1. TaNi₂Te₃, Pd_Ni defect (9-fold site) in a sheet, 1 in 12: DFT (r2SCAN) electronic density of states near the Fermi level (within about 0.4 eV) 0.516 states/eV per atom
2. TiV₂Ir (space group Ama2), (110) surface, 5.9 Å film: r2SCAN+SOC work function Φ 4.04 eV
3. BaSrGeS₄ (space group P2₁/m): DFT (LDA) (remark: doubtful: it includes the strain energy of another functional's geometry) heat of formation -1.57 eV per atom
4. ZrTaIr₂ (space group P4/mmm), (110) surface, 8.4 Å film: DFT (r2SCAN) electronic density of states near the Fermi level (within about 0.2 eV) 0.828 states/eV per atom
5. Mg₂MnGaN₄ (space group Pmn2₁), (110) surface, 8.5 Å film: MS1 (remark: doubtful: it includes the strain energy of another functional's geometry) surface energy per unit area 1.29 J/m2
6. Ca₆AuSb₂, (101̄0) surface slab, about 14 Å thick (on the ordered crystal's own axes), with Ba for the outermost Ca: DFT-PBEsol work function Φ 1.96 eV
7. Ta (space group Im-3m), Na substituting for Ta, 1 in 32: DFT (r2SCAN) electronic density of states near the Fermi level (within about 0.4 eV) 1.235 states/eV per atom
8. Zn₂HfGeO₆ (space group R3): HSEsol (remark: doubtful: it includes the strain energy of another functional's geometry) ΔH_mix relative to ZnGeO₃ (R3̄) and ZnHfO₃ (R3̄) 32.91 meV per atom
9. CaCu2Al2 (space group I4/mmm), (100) surface, 4.1 Å film: DFT (r2SCAN) avg. NN distance rNN 2.515 Å, z_max − z_min of the slab's atomic positions 3.027 Å, minimum atomic pair distance r_min 2.417 Å
10. cubic perovskite BaMoO3 (space group Pm-3m), Na substituting for Ba, 12.5% Na: OFR2 electronic density of states near the Fermi level (within about 0.4 eV) 0.368 states/eV per atom
11. AgCu7 (space group I4/mmm), (100) surface, 9.1 Å film: vdW-DF3-opt2 electronic density of states near the Fermi level (within about 0.2 eV) 0.285 states/eV per atom
12. Rb2Pt3S4 (space group Fmmm), Bi substituting for S, 1 in 16: DFT-PBEsol (remark: doubtful: the moment doesn't fit the electron count, so bands are partly filled on this k-mesh) total magnetization of the cell 0.503 Bohr magnetons, maximum local spin moment 0.079 Bohr magnetons
13. tripotassium orthovanadate (space group I4̄2m), (100) surface, 8.3 Å film: BLYP E_vac − E_CBM 1.64 eV
14. YMnPdSi2 (space group I-4m2), (100) surface, 8.0 Å film: DFT-PBEsol (remark: doubtful) magnetic moment per atom 0.14 μ_B/atom
15. CsKAs₂P (space group Fmmm), Ge_As defect, 1 in 12: DFT (LDA) (remark: doubtful) total magnetization of the cell 0.491 Bohr magnetons, maximum local spin moment 0.119 Bohr magnetons
16. SrMo₁₅ (space group R3̄m), close pair: DFT-PBEsol (remark: doubtful) energy of the pair relative to the two isolated defects -0.601 eV
17. TiNbW₄N₆ (space group Pmm2), C_N defect (site 1 of 4), 1 in 12: DFT-PBEsol electronic density of states near the Fermi level (within about 0.4 eV) 0.379 states/eV per atom
18. Ti₄MoAl₃ (space group I4/mmm): DFT (r2SCAN) (remark: doubtful: the average over energy may be far from the value at the Fermi level itself, and can even change the other way) electronic density of states near the Fermi level (within about 0.4 eV) 0.756 states/eV per atom
19. Zr₄GaSi (space group P4/mcc): SevenNet-0 (machine-learned potential) (remark: without LO-TO splitting) maximum zone-center phonon frequency (no LO-TO splitting) 330 cm-1
20. MgCd₃Se₃Te (space group P3m1), (112̄0) surface, 10.9 Å film: hybrid DFT (HSE06) E_vac − E_CBM 3.82 eV
21. Hf3Rh4In (space group R-3m), neutral Hf vacancy (14-fold site), 32-atom cell: DFT-PBEsol electronic density of states near the Fermi level (within about 0.4 eV) 0.662 states/eV per atom
22. Ba₄Sr₂Ca₃ (space group C2/m): DFT (r2SCAN) heat of formation 0.03 eV per atom
23. ordered Mg₀.₄Cd₀.₆S (space group R3m), Ag_Mg defect (site 1 of 2), 1 in 8: AM05 (remark: doubtful: the moment doesn't fit the electron count, so bands are partly filled on this k-mesh) total magnetization of the cell 0.555 Bohr magnetons, maximum local spin moment 0.109 Bohr magnetons
24. Li₅SbO₅ (space group C2/m): hybrid DFT (HSE06) lattice constant a 9.692 Å, b-axis length 3.998 Å, cell parameter along the c axis 5.793 Å, calculated density 3.698 g/cm³, avg. NN distance rNN 1.963 Å, interaxial angle β in the conventional cell 108.9 degrees [expt.: a = 9.724, b = 3.984, c = 5.792 Å (powder neutron diffraction, on the paper's own axes)]
25. HfTa₂Si₂ (space group P4/mbm), Si_Hf⁰ defect, 40-atom cell: hybrid DFT (HSE06) electronic density of states near the Fermi level (within about 0.4 eV) 0.245 states/eV per atom
26. CuZnGaSe₃ (space group Cm), (010) surface, 4.0 Å film: DFT (r2SCAN) VBM depth below vacuum 5.25 eV
27. gallium orthotantalate (space group C2/m), (100) surface, 6.0 Å film: HSE03 VBM depth below vacuum 5.42 eV
28. NiO₂F (space group C222₁), (110) surface, 4.0 Å film: hybrid DFT (HSE06) (remark: doubtful: it includes the strain energy of another functional's geometry) surface energy per unit area -0.60 J/m2
29. Rb₂TeO₂F₄ (space group I4/m), (101) surface, 10.2 Å film: HISS+SOC calculated VBM–CBM gap 6.48 eV
30. SrPd₂In (space group P6₃/mmc), (101̄0) surface, 7.9 Å film: GAM work function Φ 3.25 eV
31. Sr₃SSe₂ (space group Immm): WC V/N 28.8 A^3/atom
32. CaZn₂P₂ (space group P3̄m1), V_Zn⁰ defect, 30-atom cell, from the pure elements: DFT (LDA) (remark: doubtful: it includes the strain energy of another functional's geometry) formation energy 2.39 eV